DFT results

When Li3SmTl4 [P4/mmm] is calculated with r²SCAN (remark: 4f levels left out), the calculated bandgap is 0.0 eV. We ran r²SCAN on the barium protactinium oxide Ba₂Pa₂O₇ [R3̄m, rhombohedral] and found that its enthalpy of formation is -3.0 eV atom⁻¹. We ran PBE on TaNb4OsSi2 [I4/mcm] and found that its enthalpy of formation is -0.4 eV atom⁻¹. When the magnesium zirconium nitride Mg₃Zr₂N₃ [I4/mmm, tetragonal] is calculated with LDA, the cell volume per atom is 13 Å^3/atom. We ran r2SCAN+rVV10 on the thallium rhodium tin sulfide TlRhSn₂S₆ [Cmcm, orthorhombic] and found that its enthalpy of formation is -0.6 eV atom⁻¹. When the magnesium iron fluoride MgFe₂F₆ [C2/m, monoclinic] is calculated with PBE, the energetic preference for ferromagnetism over the lowest-lying alternative ordering is -1 meV per magnetic atom. We ran PBEsol on Cs2VF4 [I4/mmm] and found that its calculated minimum direct band gap is 1.38 eV. When the potassium nickel vanadium fluoride K₂NiVF₆ [Fm3̄m, cubic] is calculated with r2SCAN+U, the mass density is 3.71 g/cm³ and the E_compound − E_competing phases is 45 meV per atom. We ran HSE06 on BaZrS3 [Pm-3m] and found that its calculated minimum direct band gap is 1.65 eV. When BaZrS3 (Pnma) is measured, the band gap is 1.78 eV (powder, diffuse reflectance). When La₂O₂I [P4/nmm, tetragonal] (compare: mixture) is calculated with RPBE against the same mixture, the ΔE_RPBE vs. competing-phase mixture is -30 meV per atom. We ran r²SCAN on the nickel tin arsenide Ni₄SnAs₃ [Imm2, orthorhombic] and found that its enthalpy of formation is -0.3 eV atom⁻¹. When the copper beryllium oxide Cu₂BeO₃ [I4̄m2, tetragonal] is calculated with constrained RPA (on PBEsol's bands without spin), the U_cRPA (frontier d bands) is 2.8 eV, the cRPA U/W ratio of the frontier d bands is 1.92 and the ratio of the intersite electron-transfer energy cost to the hopping-induced orbital broadening is 1.70.